Relaxed structures from a DFT study of interstitial Pd in Si2CN4 (Aea2)

They can include metastable forms and reference structures, such as a clean host or a free molecule. Learned potentials proposed many of the starting structures, and made any amorphous part.

A periodic cell (C24N96PdSi48, charge -2), relaxed in r2SCAN:
169
Lattice="0 -13.9259 0 0 0 -14.5487 10.9346 -6.963 -7.2743" pbc="T T T"
C 10.924 -20.874 -21.59
N 10.758 -8.142 -21.567
N 10.238 -17.091 -21.08
Si 7.667 -18.067 -19.4
Si 10.396 -16.717 -19.406
Si 8.724 -9.781 -19.407
N 10.683 -15.072 -19.159
C 10.909 -13.888 -19.163
C 8.186 -6.962 -19.17
N 8.333 -8.158 -19.145
N 8.039 -5.767 -19.134
N 8.885 -17.103 -18.651
N 7.512 -10.753 -18.654
N 10.232 -10.123 -18.654
Si 8.732 -16.753 -16.972
Si 7.675 -11.105 -16.974
Si 4.931 -9.796 -16.97
Si 10.421 -9.783 -16.975
Si 5.997 -4.152 -16.969
C 5.472 -6.975 -16.751
N 8.357 -15.125 -16.71
C 8.207 -13.929 -16.746
N 8.054 -12.734 -16.727
N 5.33 -8.17 -16.742
N 10.784 -8.149 -16.723
N 5.632 -5.779 -16.723
N 7.511 -17.713 -16.226
N 10.246 -17.11 -16.227
N 6.162 -10.756 -16.229
N 3.431 -10.166 -16.221
N 8.9 -10.143 -16.229
N 4.781 -3.186 -16.223
Si 10.404 -16.753 -14.55
Si 7.664 -18.084 -14.546
Si 4.941 -16.759 -14.539
Si 0.541 -11.089 -14.543
Si 5.989 -11.1 -14.544
Si 8.739 -9.792 -14.548
Si 3.269 -9.707 -14.54
Si 2.222 -4.218 -14.504
N 2.888 -8.099 -14.44
N 5.349 -15.134 -14.304
N 10.768 -15.13 -14.277
C 5.496 -13.937 -14.329
N 0.152 -12.717 -14.277
N 5.652 -12.743 -14.304
N 8.397 -8.163 -14.296
C 8.228 -6.971 -14.331
N 8.094 -5.774 -14.336
N 2.587 -5.772 -14.069
N 6.153 -17.735 -13.802
N 8.887 -17.111 -13.804
N 7.518 -10.756 -13.807
N 2.046 -10.721 -13.809
N 10.256 -10.163 -13.802
N 4.782 -10.145 -13.806
C 2.838 -7.009 -13.798
N 0.68 -3.775 -13.808
N 3.412 -3.142 -13.813
Si 8.722 -16.756 -12.126
Si 2.221 -11.058 -12.132
Si 7.656 -11.108 -12.127
Si 10.407 -9.805 -12.125
Si 4.963 -9.713 -12.126
Si 5.986 -4.247 -12.119
Si 0.532 -4.104 -12.132
Si 3.28 -2.79 -12.133
N 2.978 -15.072 -11.87
N 8.392 -15.119 -11.87
C 2.759 -13.887 -11.897
C 8.23 -13.925 -11.904
N 2.542 -12.702 -11.866
N 8.078 -12.73 -11.879
N 5.528 -8.176 -11.875
N 10.794 -8.178 -11.868
C 5.137 -6.956 -11.876
Pd 3.154 -6.362 -11.885
N 5.821 -5.862 -11.865
N 0.169 -5.735 -11.835
N 7.503 -17.694 -11.373
N 10.246 -17.124 -11.382
N 6.139 -10.796 -11.39
N 0.692 -10.701 -11.385
N 3.434 -10.116 -11.389
N 8.89 -10.149 -11.38
N 2.015 -3.681 -11.376
N 4.78 -3.202 -11.384
C 2.874 -6.998 -9.962
Si 7.66 -18.086 -9.714
Si 4.931 -16.768 -9.714
Si 10.398 -16.765 -9.705
Si 0.552 -11.085 -9.713
Si 5.986 -11.118 -9.716
Si 8.729 -9.785 -9.707
Si 3.271 -9.694 -9.718
Si 2.229 -4.202 -9.723
C 0.011 -13.916 -9.489
C 5.485 -13.947 -9.459
C 10.921 -13.945 -9.463
N 0.17 -12.721 -9.474
C 8.209 -6.968 -9.464
N 2.627 -5.791 -9.531
N 5.331 -15.144 -9.437
N 10.756 -15.138 -9.445
N 5.647 -12.753 -9.412
N 8.38 -8.161 -9.422
N 8.071 -5.772 -9.417
N 2.914 -8.116 -9.335
N 8.882 -17.116 -8.956
N 7.513 -10.758 -8.961
N 2.059 -10.733 -8.968
N 4.78 -10.158 -8.955
N 10.25 -10.144 -8.957
N 0.699 -3.795 -8.96
N 3.418 -3.177 -8.954
N 6.151 -17.727 -8.948
Si 8.724 -16.75 -7.286
Si 2.209 -11.1 -7.302
Si 7.666 -11.105 -7.286
Si 4.93 -9.785 -7.294
Si 10.406 -9.777 -7.283
Si 0.545 -4.161 -7.291
Si 5.992 -4.159 -7.277
Si 3.264 -2.827 -7.287
C 2.735 -13.929 -7.051
C 8.194 -13.926 -7.05
N 2.897 -15.123 -7.005
N 8.338 -15.123 -7.032
N 2.572 -12.734 -7.033
N 8.047 -12.73 -7.006
N 5.335 -8.172 -6.984
C 0.011 -6.976 -7.042
C 5.472 -6.976 -7.026
N 0.167 -5.781 -7.005
N 5.632 -5.78 -6.982
N 7.507 -17.712 -6.526
N 0.693 -10.757 -6.532
N 6.153 -10.755 -6.532
N 3.427 -10.159 -6.522
N 8.884 -10.136 -6.535
N 2.047 -3.783 -6.52
N 4.776 -3.186 -6.522
Si 0.536 -11.121 -4.856
Si 5.998 -11.111 -4.858
Si 3.266 -9.799 -4.852
Si 4.926 -16.757 -4.846
Si 2.201 -4.158 -4.849
N 5.295 -15.127 -4.582
C 5.462 -13.934 -4.617
N 0.169 -12.751 -4.602
N 5.63 -12.741 -4.591
N 2.886 -8.174 -4.586
C 2.732 -6.979 -4.62
N 2.578 -5.784 -4.592
C 0.01 -0.02 -4.627
N 6.153 -17.713 -4.099
N 2.049 -10.766 -4.098
N 4.779 -10.156 -4.102
N 0.69 -3.805 -4.09
N 3.418 -3.196 -4.089
Si 2.209 -11.116 -2.414
Si 0.537 -4.167 -2.409
Si 3.254 -2.854 -2.402
N 2.862 -15.151 -2.153
C 2.71 -13.954 -2.187
N 2.554 -12.759 -2.168
N 0.128 -5.786 -2.159
N 0.684 -10.762 -1.68
N 2.055 -3.842 -1.656

A periodic cell (C24N96PdSi48, charge -3, atomic moments summing to 0.7 μB), relaxed in r2SCAN:
169
Lattice="0 -13.9259 0 0 0 -14.5487 10.9346 -6.963 -7.2743" pbc="T T T"
N 10.256 -17.101 -21.082
Si 7.674 -18.086 -19.402
Si 10.436 -16.767 -19.404
Si 8.739 -9.807 -19.407
C 8.188 -6.981 -19.166
N 10.762 -15.115 -19.15
N 8.367 -8.173 -19.146
N 7.958 -5.797 -19.126
N 8.896 -17.126 -18.662
N 7.498 -10.751 -18.649
N 10.219 -10.183 -18.63
Si 8.76 -16.771 -16.984
Si 7.674 -11.111 -16.973
Si 4.936 -9.785 -16.977
Si 10.415 -9.694 -16.959
Si 6.001 -4.136 -16.976
C 8.195 -13.946 -16.762
C 5.479 -6.962 -16.755
N 8.361 -15.14 -16.731
N 8.023 -12.752 -16.737
N 5.328 -8.157 -16.735
N 5.626 -5.766 -16.72
N 10.709 -8.121 -16.552
N 7.514 -17.715 -16.228
N 10.263 -17.121 -16.243
N 6.15 -10.752 -16.229
N 8.885 -10.162 -16.221
N 3.425 -10.121 -16.228
N 4.774 -3.185 -16.228
Si 7.669 -18.076 -14.551
Si 10.412 -16.768 -14.578
Si 8.738 -9.774 -14.562
Si 4.931 -16.73 -14.549
N 0.117 -12.765 -14.45
Si 0.53 -11.193 -14.534
Si 5.991 -11.098 -14.547
Si 3.247 -9.769 -14.541
Si 2.196 -4.092 -14.526
N 5.391 -15.118 -14.371
N 10.773 -15.13 -14.3
C 5.494 -13.919 -14.339
N 5.64 -12.724 -14.287
N 2.928 -8.116 -14.318
C 8.192 -6.968 -14.301
C 2.753 -6.923 -14.33
N 8.023 -5.774 -14.274
N 2.588 -5.728 -14.292
N 8.328 -8.164 -14.245
C 0.13 -13.938 -13.911
N 6.152 -17.706 -13.805
N 8.895 -17.112 -13.807
N 2.042 -10.714 -13.803
N 7.51 -10.743 -13.805
N 10.238 -10.164 -13.791
N 4.781 -10.12 -13.81
N 0.677 -3.748 -13.804
N 3.423 -3.13 -13.799
Si 8.736 -16.751 -12.132
Si 2.233 -11.176 -12.128
Si 7.656 -11.102 -12.132
Si 4.915 -9.782 -12.125
Si 10.393 -9.791 -12.125
Si 0.539 -4.112 -12.127
Si 5.986 -4.136 -12.126
Si 3.26 -2.665 -12.112
N 8.366 -15.12 -11.877
N 3.187 -14.975 -11.85
C 2.425 -13.911 -11.883
C 8.2 -13.926 -11.904
N 2.854 -12.685 -11.865
N 8.043 -12.732 -11.873
N 5.359 -8.164 -11.874
N 10.771 -8.161 -11.869
C 0.019 -6.96 -11.911
C 5.504 -6.969 -11.905
C 10.932 -6.967 -11.897
N 0.208 -5.768 -11.891
N 5.659 -5.774 -11.876
Pd 0.471 -0.427 -11.913
N 7.513 -17.705 -11.381
N 10.246 -17.107 -11.374
N 0.703 -10.759 -11.383
N 6.143 -10.753 -11.382
N 8.882 -10.152 -11.377
N 3.396 -10.064 -11.39
N 2.048 -3.727 -11.383
N 4.772 -3.201 -11.37
C 0.118 -13.957 -9.869
Si 7.664 -18.076 -9.706
Si 10.41 -16.759 -9.69
Si 4.928 -16.736 -9.714
Si 0.531 -11.235 -9.718
Si 5.981 -11.115 -9.709
Si 3.241 -9.768 -9.715
Si 8.723 -9.79 -9.698
Si 2.191 -4.11 -9.72
N 10.745 -15.114 -9.455
C 5.47 -13.932 -9.456
C 10.928 -13.923 -9.475
N 8.288 -8.172 -9.498
C 8.168 -6.975 -9.494
C 2.747 -6.937 -9.466
N 8.009 -5.78 -9.459
N 2.592 -5.74 -9.459
N 5.344 -15.129 -9.395
N 5.635 -12.738 -9.418
N 2.91 -8.13 -9.403
N 0.179 -12.79 -9.285
N 6.15 -17.712 -8.955
N 8.886 -17.117 -8.956
N 7.498 -10.759 -8.956
N 2.041 -10.732 -8.955
N 4.771 -10.136 -8.961
N 0.678 -3.795 -8.956
N 10.222 -10.155 -8.948
N 3.42 -3.166 -8.945
Si 8.75 -16.773 -7.272
Si 2.192 -11.116 -7.301
Si 7.664 -11.123 -7.281
Si 4.923 -9.79 -7.287
Si 10.388 -9.681 -7.265
Si 0.527 -4.142 -7.292
Si 5.997 -4.145 -7.283
Si 3.258 -2.811 -7.278
N 10.562 -8.065 -7.157
C 8.165 -13.956 -7.055
C 0.006 -6.973 -7.05
N 2.906 -15.115 -6.979
N 8.326 -15.15 -7.022
C 2.743 -13.92 -7.023
N 7.993 -12.763 -7.03
N 2.611 -12.724 -6.976
N 5.304 -8.163 -7.007
C 5.458 -6.967 -7.046
N 0.173 -5.778 -7.008
N 5.605 -5.771 -7.021
N 7.511 -17.73 -6.53
N 6.14 -10.758 -6.534
N 0.695 -10.741 -6.519
N 8.877 -10.189 -6.523
N 3.412 -10.14 -6.533
N 2.04 -3.781 -6.523
N 4.776 -3.184 -6.526
Si 4.932 -16.749 -4.853
Si 0.533 -11.106 -4.853
Si 5.994 -11.103 -4.856
Si 3.26 -9.787 -4.861
Si 2.191 -4.135 -4.848
N 5.299 -15.12 -4.591
C 5.454 -13.925 -4.62
N 0.159 -12.735 -4.591
N 5.61 -12.73 -4.589
N 2.893 -8.153 -4.596
C 2.731 -6.959 -4.622
N 2.573 -5.765 -4.588
N 6.156 -17.701 -4.103
N 2.045 -10.74 -4.104
N 4.774 -10.14 -4.108
N 0.682 -3.784 -4.092
N 3.418 -3.177 -4.101
Si 2.198 -11.088 -2.418
Si 0.519 -4.128 -2.405
Si 3.261 -2.81 -2.421
N 2.917 -15.104 -2.174
C 2.752 -13.909 -2.203
N 2.616 -12.713 -2.205
N 0.174 -5.769 -2.169
N 0.706 -10.718 -1.673
N 2.039 -3.763 -1.671

A periodic cell (C24N96PdSi48, charge -1, atomic moments summing to 0.6 μB), relaxed in r2SCAN:
169
Lattice="0 -13.9259 0 0 0 -14.5487 10.9346 -6.963 -7.2743" pbc="T T T"
N 10.775 -8.156 -21.56
N 10.242 -17.101 -21.079
Si 7.667 -18.075 -19.401
Si 10.392 -16.73 -19.406
Si 8.726 -9.787 -19.404
N 10.697 -15.084 -19.159
C 10.929 -13.902 -19.16
C 8.192 -6.968 -19.166
N 8.343 -8.163 -19.139
N 8.042 -5.773 -19.133
N 8.884 -17.11 -18.651
N 7.514 -10.758 -18.655
N 10.235 -10.141 -18.652
Si 8.731 -16.757 -16.973
Si 7.678 -11.113 -16.977
Si 4.938 -9.802 -16.978
Si 10.414 -9.787 -16.975
Si 5.999 -4.159 -16.972
N 8.356 -15.131 -16.705
C 8.205 -13.936 -16.739
N 8.054 -12.74 -16.717
N 5.315 -8.174 -16.727
N 10.789 -8.157 -16.723
C 5.463 -6.979 -16.745
N 5.621 -5.783 -16.715
N 7.513 -17.722 -16.226
N 10.245 -17.113 -16.226
N 6.165 -10.757 -16.228
N 3.433 -10.179 -16.229
N 8.898 -10.148 -16.225
N 4.785 -3.189 -16.222
Si 3.269 -9.752 -14.558
Si 7.667 -18.084 -14.546
Si 10.405 -16.756 -14.549
Si 4.947 -16.748 -14.544
Si 0.537 -11.102 -14.545
Si 5.994 -11.1 -14.546
Si 8.742 -9.793 -14.546
N 2.883 -8.124 -14.464
Si 2.222 -4.179 -14.51
N 5.345 -15.125 -14.302
N 10.776 -15.134 -14.279
C 0.003 -13.924 -14.307
C 5.488 -13.928 -14.324
N 0.165 -12.73 -14.267
N 5.636 -12.732 -14.292
N 8.387 -8.166 -14.288
C 8.219 -6.973 -14.32
N 8.071 -5.778 -14.31
N 2.617 -5.758 -14.079
C 2.82 -6.993 -13.959
N 6.154 -17.728 -13.801
N 8.889 -17.114 -13.803
N 7.517 -10.753 -13.803
N 2.044 -10.723 -13.805
N 10.256 -10.166 -13.8
N 4.779 -10.136 -13.806
N 0.685 -3.787 -13.805
N 3.421 -3.142 -13.805
Si 8.728 -16.756 -12.125
Si 2.211 -11.064 -12.128
Si 7.662 -11.113 -12.125
Si 10.408 -9.806 -12.123
Si 4.955 -9.739 -12.125
Si 5.991 -4.203 -12.12
Si 0.537 -4.112 -12.126
Si 3.283 -2.777 -12.127
N 2.979 -15.065 -11.866
N 8.384 -15.124 -11.864
C 2.769 -13.879 -11.894
C 8.22 -13.93 -11.897
N 2.567 -12.692 -11.862
N 8.062 -12.736 -11.87
N 5.468 -8.174 -11.867
N 10.792 -8.181 -11.862
C 5.182 -6.944 -11.884
Pd 3.121 -6.461 -11.903
N 5.769 -5.826 -11.862
N 0.225 -5.754 -11.829
N 7.507 -17.703 -11.373
N 10.248 -17.125 -11.38
N 6.143 -10.782 -11.384
N 0.688 -10.708 -11.38
N 8.89 -10.153 -11.377
N 3.428 -10.111 -11.386
N 2.025 -3.686 -11.378
N 4.782 -3.191 -11.376
C 2.857 -6.98 -9.876
Si 7.665 -18.087 -9.708
Si 4.939 -16.76 -9.703
Si 10.403 -16.768 -9.704
Si 0.545 -11.095 -9.709
Si 5.993 -11.117 -9.707
Si 8.737 -9.79 -9.703
Si 3.268 -9.723 -9.709
Si 2.225 -4.165 -9.721
C 0.015 -13.925 -9.485
C 5.484 -13.942 -9.458
C 10.929 -13.949 -9.457
N 0.175 -12.73 -9.467
C 8.209 -6.973 -9.464
N 2.639 -5.77 -9.546
N 5.334 -15.138 -9.432
N 10.768 -15.142 -9.438
N 5.639 -12.747 -9.418
N 8.378 -8.166 -9.425
N 2.913 -8.125 -9.351
N 8.06 -5.778 -9.425
N 8.888 -17.12 -8.956
N 7.517 -10.758 -8.957
N 2.055 -10.737 -8.963
N 4.78 -10.151 -8.955
N 10.257 -10.151 -8.953
N 0.699 -3.796 -8.96
N 6.154 -17.731 -8.948
N 3.423 -3.175 -8.948
Si 8.728 -16.754 -7.285
Si 2.208 -11.105 -7.293
Si 7.67 -11.113 -7.283
Si 4.936 -9.787 -7.286
Si 10.406 -9.783 -7.28
Si 0.544 -4.162 -7.288
Si 5.994 -4.158 -7.275
Si 3.265 -2.825 -7.277
N 2.892 -15.125 -7.002
N 8.345 -15.129 -7.025
C 2.736 -13.93 -7.047
C 8.198 -13.933 -7.047
N 2.579 -12.735 -7.029
N 8.051 -12.737 -7.007
N 5.333 -8.171 -6.992
C 0.013 -6.979 -7.043
C 5.47 -6.975 -7.029
N 0.174 -5.785 -7.013
N 5.622 -5.779 -6.99
N 7.512 -17.718 -6.527
N 0.692 -10.761 -6.531
N 6.155 -10.762 -6.531
N 3.427 -10.155 -6.526
N 8.887 -10.142 -6.532
N 2.049 -3.793 -6.522
N 4.779 -3.185 -6.522
Si 0.535 -11.126 -4.856
Si 6 -11.119 -4.857
Si 3.266 -9.802 -4.853
Si 4.93 -16.76 -4.845
Si 2.204 -4.163 -4.85
N 5.298 -15.132 -4.576
C 5.463 -13.939 -4.612
N 0.164 -12.754 -4.596
N 5.627 -12.745 -4.586
N 2.885 -8.179 -4.58
C 2.732 -6.984 -4.616
N 2.578 -5.789 -4.59
C 0.009 -0.023 -4.622
N 6.154 -17.722 -4.1
N 2.05 -10.774 -4.103
N 4.783 -10.155 -4.107
N 0.692 -3.808 -4.09
N 3.421 -3.202 -4.09
Si 2.207 -11.131 -2.423
Si 0.539 -4.172 -2.412
Si 3.26 -2.856 -2.409
C 2.709 -13.963 -2.185
N 2.555 -12.768 -2.165
N 2.857 -15.16 -2.147
N 0.143 -5.79 -2.147
N 0.69 -10.767 -1.679
N 2.063 -3.851 -1.657

A periodic cell (C24N96PdSi48, charge +1, atomic moments summing to 0.9 μB), relaxed in r2SCAN with forces of up to 0.10 eV/Å left:
169
Lattice="0 -13.9259 0 0 0 -14.5487 10.9346 -6.963 -7.2743" pbc="T T T"
N 10.775 -8.154 -21.569
N 10.229 -17.103 -21.085
Si 7.667 -18.107 -19.403
Si 10.361 -16.715 -19.416
Si 8.72 -9.816 -19.408
N 10.647 -15.035 -19.191
C 8.228 -6.994 -19.155
N 8.409 -8.185 -19.115
N 8.058 -5.8 -19.133
N 8.872 -17.114 -18.652
N 7.503 -10.773 -18.655
N 10.217 -10.239 -18.646
Si 8.714 -16.776 -16.968
Si 7.674 -11.134 -16.979
Si 4.94 -9.821 -17
Si 10.399 -9.804 -16.982
Si 5.991 -4.187 -16.975
N 10.799 -8.173 -16.785
N 8.338 -15.153 -16.69
C 8.191 -13.957 -16.732
N 8.053 -12.759 -16.715
N 5.291 -8.192 -16.738
C 5.447 -6.998 -16.748
N 5.594 -5.802 -16.69
N 7.505 -17.756 -16.22
N 10.232 -17.141 -16.226
N 6.161 -10.769 -16.23
N 3.43 -10.205 -16.249
N 8.895 -10.165 -16.224
N 4.78 -3.198 -16.235
Si 4.946 -16.719 -14.574
Si 5.99 -11.1 -14.553
Si 3.275 -9.781 -14.601
Si 7.643 -18.11 -14.541
Si 10.384 -16.783 -14.55
Si 0.533 -11.1 -14.542
Si 8.737 -9.815 -14.545
N 2.898 -8.114 -14.526
Si 2.23 -4.1 -14.547
C 2.806 -6.931 -14.389
N 10.737 -15.155 -14.278
N 5.371 -15.107 -14.336
C 0.029 -13.925 -14.294
C 5.463 -13.905 -14.33
N 5.554 -12.704 -14.262
N 8.382 -8.187 -14.285
C 8.172 -7.001 -14.294
N 0.227 -12.735 -14.229
N 7.954 -5.815 -14.236
N 2.736 -5.719 -14.181
N 6.128 -17.71 -13.8
N 8.873 -17.156 -13.799
N 7.507 -10.774 -13.8
N 2.039 -10.662 -13.799
N 10.25 -10.192 -13.798
N 4.781 -10.093 -13.811
N 0.7 -3.787 -13.809
N 3.416 -3.085 -13.807
Si 8.703 -16.807 -12.124
Si 7.659 -11.16 -12.127
Si 2.216 -10.968 -12.117
Si 4.973 -9.752 -12.132
Si 10.404 -9.833 -12.12
Si 0.571 -4.099 -12.13
Si 5.941 -4.118 -12.129
Si 3.285 -2.663 -12.138
Pd 2.998 -5.86 -11.995
N 2.999 -14.948 -11.921
C 8.151 -13.993 -11.889
C 2.818 -13.758 -11.891
N 7.999 -12.796 -11.876
N 10.764 -8.206 -11.85
N 5.52 -8.144 -11.906
C 10.927 -7.013 -11.9
C 0.112 -6.942 -11.922
C 5.431 -6.946 -11.936
N 0.591 -5.812 -11.881
N 5.311 -5.724 -11.906
N 8.296 -15.191 -11.843
N 2.653 -12.567 -11.801
N 7.479 -17.803 -11.389
N 10.224 -17.162 -11.384
N 6.139 -10.771 -11.381
N 0.694 -10.638 -11.379
N 8.889 -10.208 -11.377
N 3.424 -9.955 -11.38
N 2.021 -3.553 -11.35
N 4.777 -3.092 -11.369
Si 7.643 -18.127 -9.701
Si 10.384 -16.79 -9.711
Si 4.951 -16.713 -9.678
Si 0.536 -11.094 -9.723
Si 5.987 -11.102 -9.696
Si 8.739 -9.829 -9.706
Si 3.275 -9.719 -9.673
N 2.721 -5.701 -9.734
Si 2.217 -4.038 -9.705
N 10.74 -15.16 -9.455
C 10.927 -13.97 -9.459
C 0.032 -13.939 -9.546
N 0.209 -12.745 -9.541
C 8.179 -7.016 -9.464
C 2.805 -6.902 -9.502
N 5.348 -15.108 -9.371
C 5.463 -13.909 -9.422
N 5.575 -12.71 -9.405
N 8.374 -8.203 -9.444
N 7.976 -5.828 -9.426
N 2.917 -8.08 -9.288
N 6.136 -17.732 -8.956
N 8.872 -17.165 -8.964
N 7.513 -10.783 -8.956
N 2.045 -10.704 -8.969
N 10.257 -10.173 -8.954
N 4.791 -10.099 -8.953
N 0.695 -3.805 -8.95
N 3.431 -3.133 -8.923
Si 8.708 -16.777 -7.296
Si 2.199 -11.106 -7.297
Si 7.673 -11.14 -7.28
Si 4.945 -9.789 -7.262
Si 10.399 -9.782 -7.286
Si 0.541 -4.18 -7.273
Si 5.984 -4.164 -7.275
Si 3.266 -2.809 -7.24
C 8.19 -13.957 -7.055
N 2.575 -12.735 -7.075
C 0 -7.004 -7.05
N 8.315 -15.155 -7.05
C 2.725 -13.929 -7.039
N 8.072 -12.757 -6.997
N 5.336 -8.177 -6.952
C 5.46 -6.979 -7.012
N 0.206 -5.816 -7.047
N 5.579 -5.78 -7.014
N 2.872 -15.123 -6.947
N 7.506 -17.751 -6.531
N 0.681 -10.777 -6.539
N 6.153 -10.785 -6.537
N 3.419 -10.155 -6.536
N 8.89 -10.159 -6.536
N 2.055 -3.816 -6.525
N 4.785 -3.181 -6.518
Si 0.519 -11.153 -4.866
Si 5.996 -11.149 -4.862
Si 3.252 -9.819 -4.856
Si 4.943 -16.774 -4.839
Si 2.208 -4.187 -4.848
C 5.474 -13.965 -4.597
N 0.154 -12.781 -4.617
N 5.63 -12.77 -4.59
N 2.879 -8.2 -4.569
C 2.732 -7.005 -4.608
N 2.584 -5.809 -4.585
N 5.321 -15.159 -4.539
N 6.152 -17.761 -4.102
N 2.033 -10.794 -4.112
N 4.772 -10.185 -4.12
N 0.69 -3.838 -4.097
N 3.421 -3.21 -4.108
Si 2.187 -11.152 -2.438
Si 0.537 -4.193 -2.418
Si 3.267 -2.847 -2.44
N 2.867 -15.163 -2.153
C 2.707 -13.969 -2.191
N 2.54 -12.776 -2.163
N 0.183 -5.816 -2.119
N 0.681 -10.773 -1.677
N 2.062 -3.83 -1.678

A periodic cell (C12N48PdSi24), relaxed in r2SCAN with forces of up to 0.15 eV/Å left:
85
Lattice="10.9346 0 0 5.4673 -6.963 -7.2743 5.4673 6.963 -7.2743" pbc="T T T"
C 10.907 0.004 -14.311
C 16.446 -0.033 -14.321
N 19.214 -1.189 -11.867
C 19.107 0.011 -11.88
C 13.702 0.066 -11.869
N 13.894 -1.124 -11.842
N 18.999 1.21 -11.834
N 13.523 1.256 -11.829
Si 7.666 -4.135 -9.691
Si 13.111 -4.146 -9.74
Si 10.4 -2.817 -9.697
Si 15.848 -2.833 -9.7
Si 11.448 2.815 -9.715
Si 16.917 2.806 -9.692
Si 14.18 4.147 -9.683
Si 8.713 4.154 -9.694
C 10.956 -0.016 -9.466
N 11.091 1.18 -9.495
N 10.837 -1.215 -9.382
N 16.156 -1.198 -9.415
C 16.36 -0.009 -9.44
N 16.55 1.181 -9.405
N 11.607 -3.84 -8.958
N 17.079 -3.776 -8.951
N 7.486 3.203 -8.95
N 10.227 3.763 -8.954
N 15.693 3.781 -8.953
N 14.345 -3.257 -8.942
N 8.889 -3.171 -8.948
N 12.958 3.175 -8.949
Si 11.45 -4.17 -7.27
Si 5.986 -4.137 -7.274
Si 8.723 -2.796 -7.268
Si 14.175 -2.841 -7.278
Si 7.667 2.824 -7.274
Si 13.114 2.802 -7.271
Si 10.395 4.131 -7.282
Si 15.847 4.147 -7.279
N 13.769 -1.219 -7.059
C 13.638 -0.021 -7.073
N 8.171 1.212 -7.138
N 5.584 -5.761 -7.017
N 11.102 -5.798 -7.003
N 8.386 -1.194 -6.989
N 13.503 1.177 -7.035
N 10.876 5.73 -7.033
N 5.289 5.771 -6.998
C 8.285 0.008 -6.76
N 7.498 -3.774 -6.529
N 12.966 -3.809 -6.523
N 10.234 -3.207 -6.522
N 15.698 -3.165 -6.53
N 11.585 3.127 -6.525
N 6.128 3.165 -6.544
N 14.33 3.78 -6.526
N 8.854 3.87 -6.548
Pd 8.247 1.168 -5.036
Si 4.906 -2.784 -4.857
Si 10.4 -2.821 -4.853
Si 5.947 2.842 -4.866
Si 8.729 4.208 -4.866
Si 14.17 4.162 -4.85
Si 7.653 -4.092 -4.849
Si 13.12 -4.144 -4.84
Si 11.456 2.803 -4.84
N 10.88 -1.22 -4.604
N 5.265 -1.147 -4.614
C 11 -0.021 -4.59
C 5.346 0.055 -4.602
N 11.138 1.175 -4.5
N 5.408 1.263 -4.524
N 11.591 -3.821 -4.099
N 6.135 -3.738 -4.106
N 3.392 -3.149 -4.103
N 8.863 -3.1 -4.1
N 12.97 3.181 -4.095
N 7.451 3.302 -4.106
N 10.227 3.776 -4.106
N 4.763 3.853 -4.111
N 8.057 1.15 -2.631
C 8.205 -0.023 -2.32
C 2.736 0.014 -2.168
N 2.909 -1.178 -2.144
N 2.567 1.207 -2.127
N 8.359 -1.183 -2.035

A periodic cell (C12N48PdSi24, charge -2), relaxed in r2SCAN with forces of up to 0.33 eV/Å left:
85
Lattice="10.9346 0 0 5.4673 -6.963 -7.2743 5.4673 6.963 -7.2743" pbc="T T T"
C 16.393 0.005 -14.285
C 10.835 0.086 -14.313
N 13.576 1.184 -11.975
N 19.255 -1.125 -11.896
C 13.649 -0.019 -11.917
C 19.145 0.078 -11.896
N 19.02 1.278 -11.856
N 13.75 -1.219 -11.825
N 10.25 -3.078 -11.318
Si 7.672 -4.056 -9.654
Si 13.101 -4.142 -9.67
Si 15.816 -2.785 -9.691
Si 11.456 2.673 -9.658
Si 16.912 2.868 -9.687
Si 8.736 4.191 -9.677
Si 14.174 4.193 -9.711
Si 10.496 -2.662 -9.603
N 16.203 -1.149 -9.506
C 16.382 0.042 -9.49
N 16.577 1.231 -9.442
N 11.27 1.067 -9.309
N 11.182 -1.268 -9.059
N 14.303 -3.119 -8.952
N 12.914 3.36 -8.958
N 11.556 -3.932 -8.947
N 17.061 -3.712 -8.925
N 8.887 -3.057 -8.93
N 7.473 3.259 -8.932
N 10.203 3.694 -8.93
N 15.679 3.802 -8.934
C 11.676 -0.075 -8.8
C 12.887 0.018 -7.729
Si 11.464 -4.157 -7.251
Si 14.086 -2.608 -7.298
N 13.253 1.206 -7.275
Si 7.607 2.86 -7.261
Si 13.059 2.852 -7.322
Si 10.352 4.139 -7.278
Si 15.818 4.186 -7.254
Si 5.904 -4.031 -7.242
Si 8.711 -2.774 -7.246
N 13.599 -0.998 -7.205
N 10.648 5.801 -7.111
N 5.505 -5.676 -6.992
C 8.169 0.035 -7.004
N 7.939 1.218 -7.041
N 16.163 5.846 -7.041
N 11.203 -5.792 -6.851
N 8.401 -1.144 -6.907
N 7.451 -3.725 -6.513
N 12.957 -3.688 -6.509
N 10.204 -3.227 -6.504
N 15.645 -2.994 -6.517
N 6.115 3.246 -6.492
N 11.593 3.275 -6.479
N 8.846 3.785 -6.5
N 14.31 3.79 -6.502
Pd 14.815 0.436 -5.983
Si 7.619 -4.158 -4.845
Si 13.151 -4.056 -4.845
Si 10.372 -2.813 -4.849
Si 4.986 -2.732 -4.788
C 5.263 -0.121 -4.776
Si 5.902 2.78 -4.815
Si 11.459 2.859 -4.827
Si 8.669 4.115 -4.821
Si 14.2 4.197 -4.817
N 5.417 1.171 -4.654
N 10.73 -1.169 -4.639
C 10.931 0.021 -4.641
N 11.124 1.212 -4.585
N 5.679 -1.243 -4.302
N 6.088 -3.919 -4.099
N 11.617 -3.735 -4.085
N 8.857 -3.187 -4.099
N 3.408 -3.066 -4.086
N 7.461 3.122 -4.088
N 12.961 3.249 -4.058
N 10.2 3.779 -4.082
N 8.527 -1.117 -2.217
C 8.312 0.062 -2.192
N 2.941 -1.124 -2.102
C 2.755 0.07 -2.138
N 2.56 1.264 -2.098
N 8.161 1.252 -2.093
